Formula	Space group	Case	Functional	Result	measured
3C-silicon carbide	-	uniaxial strain ε = -1% along [001]	PBEsol	calculated Eg (direct) 4.447 eV	unstrained SiC (3C, F-43m): smallest direct gap 6.0 eV (298 K)
GePb3Sn2	Imm2	applied [100]–[010] shear of +4.5%	PET-OMAD-S (machine-learned potential)	strain energy 1.968 meV atom⁻¹; shear stress τ 0.385 GPa	-
CdMgPbS5Sn2	Fmm2	I4mm ordering, 40% unlike pairs	PBE	a 5.758 Å; b-axis lattice constant 5.780 Å; lattice parameter c 28.32 Å; density ρ 5.227 g/cc; mean distance to the closest neighbouring atom 2.679 Å	-
Al2GaIn3N6	Cm	+2% (100) biaxial strain, out-of-plane dimension fixed	PBE	effective mass of electrons 0.10 m₀	-
ordered HgBr0.5I0.5	I4mm	-	rev-vdW-DF2	cell volume per atom 33.8 Å^3/atom	-
Ga2N5Sc2Y	Imm2	uniaxial strain ε = -0.8% along [001]	r2SCAN	maximum first-shell bond length around yttrium 2.381 Å; average lateral strain 0.182 %	-
Ba2NdPaO6	Fm-3m	-	HSE06	maximum local spin moment 2.876 Bohr magnetons	-
SrTiO3	Imma	-0.8% biaxial strain in the (001) plane	PBE	cell volume per atom 12.1 Å^3/atom	unstrained SrTiO3 (Pm-3m): volume 11.91 Å³/atom (diffraction)
tetragonal barium titanate	-	uniaxial strain ε = -0.8% along [001]	HSE06	calculated energy gap 3.22 eV	unstrained BaTiO3 (perovskite, P4mm): band gap 3.3 eV (approximate)
ZnHfO3	R3c	-	SevenNet-l3i5 (machine-learned potential)	compression modulus 146 GPa	-
HfO5W	I4mm	-	PBEsol	effective mass of electrons 0.42 m₀	-
NbRu3Si3Zr2	Amm2	-	PET-OMat-S (machine-learned potential)	isotropic shear modulus μ (Hill approximation) 91.36 GPa; VRH Young's modulus 236.5 GPa	-
Al3As2Ga3Sb4	Cm	-	PET-OMat-S (machine-learned potential)	formation energy -0.22 eV/atom	-
B2CS	R3m	P = 4.5 GPa	LDA	mh* (harmonic average over directions) 0.385 m₀	-
antiperovskite InLa3N	-	biaxial ε∥ = -3%, (001) plane	LDA	calculated energy gap 0.00 eV	-
Ga2AlBi3	P-3m1	-	PET-OMAD-S (machine-learned potential)	cell volume per atom 25.3 Å^3/atom	-
WC-type hafnium nitride	-	-	PBE	density ρ 13.22 g/cc; mean distance to the closest neighbouring atom 2.305 Å; a 3.098 Å; lattice parameter c 2.908 Å; minimum pair distance r_min around Hf sites 2.305 Å	HfN (NaCl type, Fm-3m): density 13.8 g/cm³ (X-ray density)
ordered Hg0.375Zn0.625S	P3m1	-	AM05	mh* (harmonic average over directions) 0.370 m₀	-
O6Pb2SnZr	R3m	P = 2.5 GPa	LDA	mh* (harmonic average over directions) 0.759 m₀	-
Au5Hg	P3m1	-	PBEsol	N(E) within ~0.4 eV of EF 0.302 states/eV per atom	-
hexagonal La2O3	P-3m1	-3% biaxial strain in the (11-20) plane	PBEsol	εzz (z normal to the (11-20) plane) 3.175 %	-
C3HfNb4	P63/mmc	-	PBEsol	N(E) within ~0.4 eV of EF 0.567 states/eV per atom	-
MoSi2-type HfPd2	-	biaxial ε∥ = +0.8%, (001) plane	PBE	a 3.455 Å; lattice parameter c 8.705 Å; density ρ 12.50 g/cc; mean distance to the closest neighbouring atom 2.813 Å; shortest Pd nearest-neighbour distance 2.810 Å; maximum first-shell bond length around palladium 2.948 Å	unstrained HfPd2 (MoSi2 type, I4/mmm): a = 3.399, c = 8.658 Å
Mg3CdF8	Pmmm	-	PBEsol	cell volume per atom 12.1 Å^3/atom	-
Hf5N8Si	I-4	-	PBE0@PBE	calculated Eg (direct) 3.402 eV	-
GaInS3	C2/m	biaxial ε∥ = +1%, (001) plane	r2SCAN	a 16.63 Å; b-axis lattice constant 3.811 Å; lattice parameter c 7.153 Å; density ρ 4.207 g/cc; mean distance to the closest neighbouring atom 2.343 Å; shortest In nearest-neighbour distance 2.561 Å	-
C4PbSi3	P3m1	uniaxial strain ε = +1.5% along [11-20]	PBE	average lateral strain -0.238 %	-
B2 CoAl	Pm-3m	-	LDA	elastic modulus C44 159.7 GPa; ν (Hill average) 0.243; longitudinal wave velocity of the polycrystalline aggregate 7.573 km s⁻¹; transverse elastic wave velocity in the polycrystal 4.410 km s⁻¹; ΘD (elastic) 656.4 K	Debye temperature 630 K (calorimetric, adiabatic low-temperature calorimetry)
FNNb	Cmmm	-	PET-MAD-S 1.6 (machine-learned potential)	lowest optical-branch frequency at the BZ center (negative for an imaginary mode) -266.7 cm⁻¹	-
BaCaO6Ti2	P4/mmm	-	HSE06	calculated Eg (direct) 3.475 eV	-
ScGa2N3	P3m1	-	PBE	lowest optical-branch frequency at the BZ center (negative for an imaginary mode) 99.96 cm⁻¹	-
As2LiNaSe4	Cm	-	HSE06@PBE	calculated energy gap 0.90 eV	-